When Sc5CoGa4 in P4/mmm (-3% biaxial strain in the (001) plane, other dimensions held) is calculated with MS-PBEl, the N(E) within ~0.2 eV of EF is 0.352 states/eV per atom, the spin polarization ratio near the Fermi energy is 14.55 % and the largest on-site spin moment is 1.195 Bohr magnetons.

When Zn8Sn in No. 139 is calculated with r²SCAN, the N(E) within ~0.2 eV of EF is 0.276 states/eV per atom.

We ran TPSS on Mg4GaPb5 in No. 123 and found that its N(E) within ~0.2 eV of EF is 0.433 states/eV per atom.

When Sc3Mn2Ag in No. 123 is calculated with r²SCAN (remark: doubtful: it relaxed to a cell whose proportions differ from the given one's by over 8%), the N(E) within ~0.2 eV of EF is 1.121 states/eV per atom, the spin polarization ratio near the Fermi energy is -40.31 %, the Hill shear modulus is 30.77 GPa, the modulus of elasticity (Hill average) is 80.19 GPa, the stiffness matrix element C11 is 91.70 GPa and the stiffness matrix element C12 is 53.70 GPa.

When 1T-TaS2 in P-3m1 (+2% uniaxial strain along [11-20], other dimensions held) is calculated with OFR2, the N(E) within ~0.2 eV of EF is 0.556 states/eV per atom and the mean Fermi speed is 4.912 10⁵ m/s.

We ran HSE on Y2Fe2In in Cmmm (-0.8% biaxial strain in the (010) plane) and found that its N(E) within ~0.2 eV of EF is 0.529 states/eV per atom, its strain energy is 1.256 meV/atom and its avg. in-plane stress (+ = tension) is -1.264 GPa.

We ran r²SCAN on RuPt2NiAl4 in No. 65 (-1% biaxial strain in the (010) plane) and found that its N(E) within ~0.2 eV of EF is 0.279 states/eV per atom, its strain energy is 1.604 meV/atom and its avg. in-plane stress (+ = tension) is -2.231 GPa.

When Pt4CoAl5 in No. 123 (+4.5% shear strain between [001] and [100]) is calculated with r²SCAN, the N(E) within ~0.2 eV of EF is 0.307 states/eV per atom, the spin polarization ratio near the Fermi energy is 6.14 % and the largest on-site spin moment is 1.047 Bohr magnetons.

When Ti3Te4 in C2/m (at 4.5 GPa) is calculated with GAM, the N(E) within ~0.2 eV of EF is 0.769 states/eV per atom.

We ran GGA-PBEsol on Ta4Cr2C3 in No. 156 (remark: doubtful: the average over energy may be far from the value at the Fermi level itself, and can even change the other way) and found that its N(E) within ~0.2 eV of EF is 0.386 states/eV per atom.

We ran r2SCAN-L on Ta3B2 in No. 127 and found that its N(E) within ~0.2 eV of EF is 0.252 states/eV per atom.

We ran r²SCAN on Na2CuSbS4 in No. 38 (+3% biaxial strain in the (001) plane, other dimensions held) (remark: doubtful) and found that its N(E) within ~0.2 eV of EF is 0.712 states/eV per atom and its strain energy is 10.62 meV/atom.

We ran r²SCAN on silver indium selenide in No. 166 (+3.6% shear strain between [0001] and [11-20]) and found that its N(E) within ~0.2 eV of EF is 0.118 states/eV per atom, its strain energy is -0.338 meV/atom and its shear stress is 0.218 GPa.

When Zr3O in P6322 (+1.5% biaxial strain in the (11-20) plane) is calculated with BEEF-vdW, the N(E) within ~0.2 eV of EF is 0.727 states/eV per atom, the strain energy is 4.626 meV/atom and the avg. in-plane stress (+ = tension) is 2.714 GPa.

When Sr2ZrAu3Sb4 in No. 115 is calculated with HSE, the N(E) within ~0.2 eV of EF is 0.376 states/eV per atom.

We ran BEEF-vdW on Nb2Ir5Mn in No. 38 and found that its N(E) within ~0.2 eV of EF is 0.613 states/eV per atom, its spin polarization ratio near the Fermi energy is -12.90 % and its largest on-site spin moment is 2.700 Bohr magnetons.

When Mo7Ni in Im-3m is calculated with LDA, the N(E) within ~0.2 eV of EF is 0.895 states/eV per atom.

We ran r2SCAN+rVV10 on Cu2MoBr6 in No. 148 and found that its N(E) within ~0.2 eV of EF is 0.557 states/eV per atom, its spin polarization ratio near the Fermi energy is 98.63 % and its largest on-site spin moment is 2.097 Bohr magnetons.

We ran WC on fluorite-type platinum dialuminide and found that its N(E) within ~0.2 eV of EF is 0.391 states/eV per atom and its mean Fermi speed is 10.04 10⁵ m/s.

We ran HSE on Fe4Pt3Pd in No. 12 and found that its N(E) within ~0.2 eV of EF is 0.377 states/eV per atom, its spin polarization ratio near the Fermi energy is -48.71 % and its largest on-site spin moment is 3.455 Bohr magnetons.

We ran r²SCAN on SrPdAuAsSb in No. 129 and found that its N(E) within ~0.2 eV of EF is 0.335 states/eV per atom.

When YPd2Pb2 in No. 139 is calculated with LAK (remark: doubtful: it relaxed to a cell whose proportions differ from the given one's by over 8%), the N(E) within ~0.2 eV of EF is 0.661 states/eV per atom.

We ran GGA-PBEsol on tetrataenite (FeNi) (at 2 GPa) and found that its N(E) within ~0.2 eV of EF is 0.635 states/eV per atom, its mean Fermi speed is 4.489 10⁵ m/s, its spin polarization ratio near the Fermi energy is -26.43 % and its largest on-site spin moment is 2.493 Bohr magnetons. When FeNi (alloy, Fm-3m) at ambient pressure is measured, the ordered moment is 2.6 μB (for Fe, neutron diffuse scattering).

We ran GGA-PBEsol on Zr2Ir2SnAl in No. 187 and found that its N(E) within ~0.2 eV of EF is 0.598 states/eV per atom.

We ran AM05 on HfTa4Mo in No. 38 and found that its N(E) within ~0.2 eV of EF is 1.332 states/eV per atom.

When PbHgZnTe3 in No. 107 (at 2 GPa) is calculated with r²SCAN, the N(E) within ~0.2 eV of EF is 0.446 states/eV per atom.

When LaAgO3 in No. 221 (on the lattice of LaCuO3) is calculated with MS-PBEl, the N(E) within ~0.2 eV of EF is 0.143 states/eV per atom.

When ordered Hf0.5Ti0.5Br3 in No. 162 (+3% biaxial strain in the (11-20) plane) is calculated with r2SCAN+D3(BJ) (remark: doubtful: the run may have ended in a false, metastable or unconverged electronic or spin state), the N(E) within ~0.2 eV of EF is 0.715 states/eV per atom, the spin polarization ratio near the Fermi energy is 79.44 %, the largest on-site spin moment is 1.018 Bohr magnetons, the strain energy is 5.421 meV/atom and the avg. in-plane stress (+ = tension) is 0.803 GPa.

When Ba2CuO3 in Immm is calculated with GGA-PBEsol, the N(E) within ~0.2 eV of EF is 0.117 states/eV per atom.

We ran SG4 on Tl2AsBi in No. 122 (+1.2% biaxial strain in the (110) plane) and found that its N(E) within ~0.2 eV of EF is 0.187 states/eV per atom.

We ran HISS on Cr3Au5 in No. 65 (remark: not the ground state) and found that its N(E) within ~0.2 eV of EF is 0.248 states/eV per atom, its spin polarization ratio near the Fermi energy is -3.37 % and its largest on-site spin moment is 4.194 Bohr magnetons.

When Ca3Ga4Si2 in No. 12 is calculated with r²SCAN, the N(E) within ~0.2 eV of EF is 0.262 states/eV per atom.